Calculated properties

| formula | symmetry | case | method | cell volume per atom [Å3/atom] | expt. |
|---|---|---|---|---|---|
| Bi2Se2IBr | Pm | +1.6% uniaxial strain along [001] | MACE-MPA-0+D3(BJ) (machine-learned potential) | 33 | - |
| ordered Sr0.5Ca0.5Bi2O4 | Cm | (100) biaxial strain, ε = -1.2% | PET-OMAD-S+D3(BJ) (machine-learned potential) | 16 | - |
| ordered PbSe0.5S0.5 | C2/m | - | r2SCANh+SOC | 28 | - |
| ordered Sn0.25Ge0.5Si0.25 | Pmm2 | - | r2SCAN | 25 | - |
| kesterite-type Cu2Se4SnZn | - | - | LDA | 22 | Cu2Se4SnZn (I-42m): volume 22.93 Å³/atom (diffraction) |
| In5N2P2Sb | R3m | - | N12 | 22 | - |
| Fe9Ge | C2/m | at 10 GPa | PET-OMat-S (machine-learned potential) | 10 | - |
| IrPb2 | Fm-3m | - | revTPSS | 24 | - |
| ScAlCO | P63mc | - | vdW-DF2 | 12 | ScAlCO (R-3m): volume 11.55 Å³/atom (293 K, diffraction) |
| Nb6TiV | P4/mmm | - | r2SCAN+SOC | 17 | - |
| BaFSe2Y | P4/mmm | - | r2SCAN | 27 | - |
| InGa4P2As3 | R3m | -1.2% biaxial strain in the (0001) plane | r2SCAN+rVV10+SOC | 22 | - |
| RbGaH4 | F-43m | +1% biaxial strain in the (111) plane | PBEsol | 17 | - |
| AsS2 | C2/m | - | LDA | 20 | - |
| Pb3TeSe8 | R-3m | - | rVV10 | 28 | - |
| HIOZr | R-3m | pressurized to 4 GPa | r2SCAN+D3(BJ)-ATM | 15 | - |
| CrAuSe4 | P2/m | - | MACE-MPA-0 (machine-learned potential) | 24 | - |
| rock-salt SrO | Fm-3m | +1% uniaxial strain along [110] | PET-OMAD-S (machine-learned potential) | 17 | unstrained SrO (Fm-3m): volume 14.99 Å³/atom (diffraction) |
| SnPb3C2Ge2 | Pmm2 | -1.6% biaxial strain in the (001) plane | r2SCAN | 24 | - |
| AuGe2InLa | I-4m2 | - | r2SCAN | 22 | - |
| Al2Se3 | Cc | - | SOGGA | 24 | volume 24.63 Å³/atom (diffraction) |
| AuCu2Ir6Ta3 | Immm | - | MACE-MPA-0 (machine-learned potential) | 15 | - |
| Li2GeMoN4 | I-4 | -1% biaxial strain in the (001) plane | HSE06 | 12 | - |
| NaAg3ZrSe4 | P-43m | +1% biaxial strain in the (111) plane | PBEsol | 27 | - |